Calculated properties

When Y6ScGaN8 (space group C2/m) (+0.5% uniaxial strain along [001]) is calculated with DFT (PBE), the longest distance from Y to its first shell of neighbours is 2.477 Å and the mean transverse strain is -0.109 %.
When B1 CrN is calculated with DFT (r2SCAN) (remark: not the ground state), the net moment is 1.47 μB/atom.
We ran PBE+U on Ni2RbCs2F9 (space group P63/mmc) and found that its lattice constant a is 6.239 Å and its lattice constant c is 15.17 Å.
When wurtzite InN (space group P63mc) (-0.5% uniaxial strain along [0001]) is calculated with DFT (PBEsol) (remark: without LO-TO splitting), the top optical phonon is 567 cm-1. As measured, InN (F-43m) has a highest zone-centre phonon of 457 cm⁻¹ (film, Raman scattering).